At the PBEsol level, manganese metatitanate-I shows a lattice constant a of 5.078 angstrom, a c of 14.09 angstrom, a crystallographic density D_x of 4.775 g cm⁻³, a mean nearest-neighbour distance of 1.921 angstrom, a minimum first-shell coordination distance d_min of Ti of 1.887 angstrom and a distance from Ti to its farthest first-shell neighbor of 2.084 angstrom. As measured, it has a = 5.155, c = 14.18 Å (pyrophanite, ilmenite type, 298 K, X-ray diffraction) and a density of 4.54 g/cm³ (pyrophanite).
At the SevenNet-0 (machine-learned potential) level, La4PbSb2 (I-42d) (+1.6% biaxial strain in the (001) plane) shows a strain energy E_s of 4.339 meV/atom and an average in-plane stress (tensile positive) of 1.259 GPa.
According to GFN1-xTB (tight binding), Co4GeSi3 (R3) (-3% biaxial strain in the (10-10) plane, other dimensions held) has a strain energy E_s of 31.36 meV/atom and an average in-plane stress (tensile positive) of -15.74 GPa.
At the PBE level, Sn5C3Ge2 (P3m1, trigonal) shows an average volume per atom of 21.3 A^3/atom.
According to PBE, RbLaRu2O6 (P4/mmm) has a N(E) within ~0.2 eV of E_F of 0.697 states/eV per atom, a spin polarisation near the Fermi level of 11.63 % and a max. atomic spin moment m_s of 0.236 Bohr magnetons.
At the r2SCAN level, the barium hafnium titanium oxide BaHfTi2O7 (Imma, orthorhombic) (under an applied pressure of 4 GPa) (remark: doubtful: the result may have an error that comes from the set-up or the analysis) shows an electron effective mass m* of 0.95 m_e.
At the GFN1-xTB (tight binding) level, B3PAs2 (Imm2, orthorhombic) (+2.4% isotropic strain within the (100) plane) shows an average volume per atom of 13.2 A^3/atom.
According to PBE, intermetallic Nb6GaSn (Pm-3, cubic) has an average volume per atom of 18.1 A^3/atom.
At the SevenNet-0 (machine-learned potential) level, Si3CO8 (C2, monoclinic) (remark: without LO-TO splitting) shows a highest Γ-point phonon frequency of 1146 cm^-1.
At the PET-MAD-S 1.6 (machine-learned potential) level, intermetallic TiNbCo4 (F-43m, cubic) (+1.5% isotropic strain within the (110) plane) shows an average volume per atom of 12.3 A^3/atom.
According to optB86b-vdW, Sn2ZnTe3 (P-3m1) (remark: doubtful) has a N(E) within ~0.2 eV of E_F of 0.220 states/eV per atom.
At the HSE06 level, w-boron nitride (P6_3mc, hexagonal) (+1.2% isotropic strain within the (0001) plane) shows a calculated minimum vertical band gap of 9.746 eV. As measured, BN (hexagonal (h-BN), P63/mmc) has a smallest direct gap of 6.4 eV (film, 300 K, photocurrent spectroscopy).
According to r2SCAN, ZrSi3O8 (Immm) has an electron effective mass m* of 0.96 m_e.
At the PBEsol level, antiperovskite Ca3SbN (uniaxially strained by +2% along [110]) shows an average volume per atom of 22.4 A^3/atom. In experiments on unstrained Ca3SbN (Pm-3m), the volume is 22.87 Å³/atom (diffraction).
At the PBE level, VNbC2 (P-6m2) (-1.5% biaxial strain in the (0001) plane) shows a N(E) within ~0.2 eV of E_F of 0.769 states/eV per atom, a mean Fermi velocity ⟨v_F⟩ of 2.961 10⁵ m/s, a spin polarisation near the Fermi level of 2.66 %, a max. atomic spin moment m_s of 0.481 Bohr magnetons, a strain energy E_s of 9.608 meV/atom and an average in-plane stress (tensile positive) of -9.139 GPa.
At the LDA level, the cadmium manganese zinc selenide CdMnZnSe3 (Imm2, orthorhombic) (remark: not the ground state; doubtful: the gap is so narrow that the bands may be inverted) shows a directionally averaged hole effective mass (harmonic mean) of 0.153 m_e.